[PET-OMAD-S (machine-learned potential)] Sc6Al2CN [Fm-3m], ε_[111] = -1.2%, uniaxial: total energy per atom referenced to zero strain = 1.499 meV per atom, uniaxial normal stress (compression negative) = -2.336 GPa
[HSE06 hybrid DFT] ordered Mg0.6Zn0.4O [C2/m], ε_biax = +1.5% in the (010) plane: V/N = 9.7 Å^3/atom
[r2SCAN meta-GGA] ordered TaZrGe0.5Si0.5 [P4mm], constrained to the Ta2V2GeSi lattice: softest optical mode frequency at q = 0 (negative if unstable) = 91.52 cm^-1
[DFT (PBEsol)] Pb6CdSTe6 [R3m], ε_biax = -0.75% in the (0001) plane: total energy per atom referenced to zero strain = 0.714 meV per atom, average in-plane stress (tensile positive) = -0.491 GPa
[r2SCAN meta-GGA] TiCu2Ag [P4mm]: D_calc = 8.275 g/cm^3, average distance from each atom to its closest neighbor = 2.573 angstrom, unit-cell edge length a = 2.810 angstrom, length of lattice vector c = 7.187 angstrom, average of the 13 shortest interatomic distances from the Ag site = 2.846 angstrom
[HSE06 hybrid DFT] KMg2Cd2As3 [R-3m]: CBM effective mass = 0.09 m₀
[HSE06 hybrid DFT] TaNbTi [Imma], constrained to the TaNbMn lattice (remark: doubtful: it relaxed to a cell whose proportions differ from the given one's by over 8%): electronic DOS in a window of about ±0.2 eV centered on the Fermi energy = 1.102 states/eV per atom
[DFT (PBEsol)] B4N2PAs [P3m1]: electronic DOS in a window of about ±0.2 eV centered on the Fermi energy = 0.087 states/eV per atom, Voigt–Reuss–Hill shear modulus = 147.4 GPa, E_Hill = 356.5 GPa, stiffness matrix element C11 = 365.1 GPa, stiffness matrix element C12 = 119.2 GPa, stiffness matrix element C13 = 70.43 GPa
[r2SCAN meta-GGA] MgGa2HfO6 [R3] (remark: without LO-TO splitting): highest-frequency Γ mode without LO–TO splitting = 691 cm^-1
[PBEsol+SOC] FeSn2 (iron distannide) [Fmmm]: magnetization M = 0.00 μB per atom
[r2SCAN meta-GGA] Na2CuAs [Cmcm], ε_[001] = -2%, uniaxial: softest optical mode frequency at q = 0 (negative if unstable) = 95.11 cm^-1
[r2SCAN meta-GGA] ordered InP0.4As0.4Sb0.2 [Cm], ε_[100] = +0.8%, uniaxial: unit-cell edge length a = 14.46 angstrom, b lattice parameter = 4.322 angstrom, length of lattice vector c = 10.59 angstrom, D_calc = 5.257 g/cm^3, average distance from each atom to its closest neighbor = 2.608 angstrom, shortest center-to-vertex distance in the P coordination polyhedron = 2.567 angstrom
[DFT-LDA] In2AlGaSSe3 [Cm]: CBM effective mass = 0.12 m₀
[r2SCAN meta-GGA] V3Mo3Sn2 [R32]: formation enthalpy = -0.11 eV per atom
[non-SCC DFTB (tight binding)] α-quartz silicon dioxide [P3_221], ε_[0001] = +1.5%, uniaxial: V/N = 12.5 Å^3/atom; vs experimental value: unstrained SiO2 (P3121): volume 12.58 Å³/atom (diffraction)
[HSE06 hybrid DFT] BeHgZnTe3 [Imm2]: computed min. direct gap = 1.633 eV
[evGW@r2SCAN] MgZn5SSe5 [Cm]: computed min. direct gap = 2.742 eV
[rVV10] Al2S3 (aluminium sulphide) [C2/m], constrained to the Ga2S3 lattice: softest optical mode frequency at q = 0 (negative if unstable) = 70.04 cm^-1
[SevenNet-l3i5 (machine-learned potential)] BaZn3In [I4mm]: softest optical mode frequency at q = 0 (negative if unstable) = 22.66 cm^-1
[PET-OMat-S (machine-learned potential)] ordered In2.5Ga0.5NBi2 [C2]: softest optical mode frequency at q = 0 (negative if unstable) = 30.17 cm^-1
[r2SCAN meta-GGA] WSTe [F-43m]: electronic DOS in a window of about ±0.4 eV centered on the Fermi energy = 0.640 states/eV per atom
[rMS-RPBEl] ordered Ba0.75Sr0.25S0.25Se0.75 [Pmmm] (remark: doubtful): CBM effective mass = 0.45 m₀
[DFT (PBEsol)] LaTaO4 (lanthanum tantalate) [P2/c]: V/N = 13.6 Å^3/atom; vs experimental value: LaTaO4 (Cmc21): volume 13.63 Å³/atom (diffraction)
[DFT (PBEsol)] RbKMgH4 [I4mm], pressure: 5 GPa (remark: without LO-TO splitting): highest-frequency Γ mode without LO–TO splitting = 1372 cm^-1
[DFT (PBEsol)] Heusler MnCo2Ge, pressure: 5 GPa: softest optical mode frequency at q = 0 (negative if unstable) = 233.5 cm^-1
[r2SCAN meta-GGA] IrRhPt10 [I4/mmm]: unit-cell edge length a = 3.917 angstrom, length of lattice vector c = 23.57 angstrom, D_calc = 20.63 g/cm^3, average distance from each atom to its closest neighbor = 2.745 angstrom, shortest center-to-vertex distance in the Rh coordination polyhedron = 2.720 angstrom, longest Rh–X distance (X = first-shell neighbor) = 2.770 angstrom
[DFT (PBEsol)] NaRa2O6Br [Fm-3m]: V/N = 14.3 Å^3/atom
[WC] Y2AsO2 [I4/mmm]: V/N = 17.8 Å^3/atom
[r2SCAN meta-GGA] NbGa [Cmcm]: V/N = 16.5 Å^3/atom
[HSE06 hybrid DFT] rock-salt hafnium mononitride, ε_[111] = -2.4%, uniaxial: computed electronic band gap = 0.00 eV; vs experimental value: unstrained HfN (Fm-3m): band gap 0 eV (a metal, no gap)
[HSE06 hybrid DFT] SrCu4Sb2 [R-3m]: V/N = 19.8 Å^3/atom
[SCAN+rVV10] CsLi2SeCl [I4mm] (remark: doubtful): CBM effective mass = 0.53 m₀